Simulation summary

MgCd₂ZnSO₃ (Pm) by DFT-HSE06 => calculated band gap 1.70 eV
cubic lutetium dihydride, +1.5% shear strain between [001] and [110] by DFT-HSE06 => calculated band gap 0.00 eV; vs experiment: unstrained LuH2 (cubic fluorite, Fm-3m): band gap = 0 eV (metallic, no gap)
Nb₁₀CoRh (C2/m) by DFT-r2SCAN => calculated band gap 0.00 eV
Rb3Au2I (Immm) by DFT-HSE06 => calculated band gap 3.27 eV
La₂CoSn (R3m) by PBEsol+SOC => calculated band gap 0.00 eV
Rb₂MnI₄ (I4/mmm), -2.25% biaxial strain in the (001) plane by PBEsol+SOC => calculated band gap 1.71 eV
CaAgP (F-43m) by r²SCAN+D3(BJ) => calculated band gap 0.72 eV
Ba₃HfTiSnO₉ (P3m1) by mBEEF => calculated band gap 3.41 eV
Li₅H₄F (C2/m) by DFT-HSE06 => calculated band gap 5.17 eV
MgInAlTe4 (I-4), +2% uniaxial strain along [100] by DFT-HSE06 => calculated band gap 2.26 eV
ZrVPb (I4/mmm) by DFT-HSE06 => calculated band gap 0.00 eV
TiAu₄ (I4/m) by HISS+SOC => calculated band gap 0.00 eV
Ba4Hf3ZrO12 (P4/mmm) by LAK => calculated band gap 3.95 eV
ordered Cs₀.₅K₀.₂₅Rb₀.₂₅AuSe (Imm2), +2% uniaxial strain along [100] by DFT-PBEsol => calculated band gap 1.61 eV
6H-Ba₄Ta₂O₉ (P6₃/m) by r²SCAN50 => calculated band gap 8.66 eV
La2Au3Ag (Pmm2) by EV93 => calculated band gap 0.00 eV
Nb₃WC₂N₂ (Pmm2) by DFT-HSE06 => calculated band gap 0.00 eV
V₂CSn (P6₃/mmc), on the lattice of V2CGe by SCAN => calculated band gap 0.00 eV
MgGeAs2 (Pna21) by DFT-HSE06 => calculated band gap 1.62 eV
Ta2MoGa (P4/mmm) by HSEsol => calculated band gap 0.00 eV
PbBrI (C2/m) by DFT (LDA) => calculated band gap 2.14 eV
Ga₄GeP₂Se (I4̄2m) by evGW@r²SCAN => calculated band gap 1.73 eV
InCuHfSe₃ (Cmcm) by DFT-HSE06 => calculated band gap 0.71 eV
Mg₄CdZnO₆ (P3̄m1) by B1WC => calculated band gap 3.67 eV
Cu₂ZnSnSe₄ (copper zinc tin selenide) (I4̄2m), +1% biaxial strain in the (110) plane by HISS => calculated band gap 1.14 eV; vs experiment: unstrained Cu2ZnSnSe4 (I-4): band gap = 1.04 eV
La₂Te₃ (dilanthanum tritelluride) (R3̄c) by MVS => calculated band gap 2.27 eV; vs experiment: La2Te3 (I-43d): band gap = 1.4 eV
ZnIn₂Se₄ (zinc indium selenide) (Fd3̄m) by DFT-HSE06 => calculated band gap 1.17 eV; vs experiment: ZnIn2Se4 (phase not stated): band gap = 1.82 eV (single crystal, photoelectric measurements)
ordered ZnSnS₁.₅Se₀.₅ (R3m) by DFT-PBEsol (remark: doubtful: the gap is so narrow that the bands may be crossed or inverted) => calculated band gap 0.14 eV
GaCl2Br (C2/m) by sX-LDA => calculated band gap 4.56 eV
ZrNb₂WS₈ (P3m1) by DFT-r2SCAN => calculated band gap 0.00 eV
CdGa₂SiN₄ (I4̄2m), at 10 GPa by DFT (LDA) => calculated band gap 1.92 eV
Sr₃Mg₂As₄ (C2/m) by DFT-r2SCAN => calculated band gap 0.00 eV